Measurements on CuNaSe (P4/nmm) at ambient pressure find a volume of 19.11 Å³/atom (diffraction).
Q: What does PET-MAD-S 1.6 (machine-learned potential) give for CuNaSe (space group Cmcm) (at 2 GPa)?
A: The volume is 20 Å^3/atom.

Q: What does DFT-LDA give for Ba<sub>2</sub>NbO<sub>6</sub>Sn (space group Fm-3m)?
A: The average DOS within approximately ±0.4 eV of the Fermi level is 0.299 states/eV per atom.

Task: estimate the r2SCAN meta-GGA result for In<sub>2</sub>La<sub>3</sub>Zn (space group P4/mmm) (+0.75% biaxial strain in the (001) plane).
Answer: average DOS within approximately ±0.2 eV of the Fermi level 0.810 states/eV per atom, strain energy 0.618 meV per atom and average in-plane normal stress (+ tensile, − compressive) 0.412 GPa

Task: estimate the rev-vdW-DF2 result for AlCuTiZn (space group F-43m).
Answer: average DOS within approximately ±0.2 eV of the Fermi level 0.554 states/eV per atom and average v<sub>F</sub> 3.270 10⁵ m/s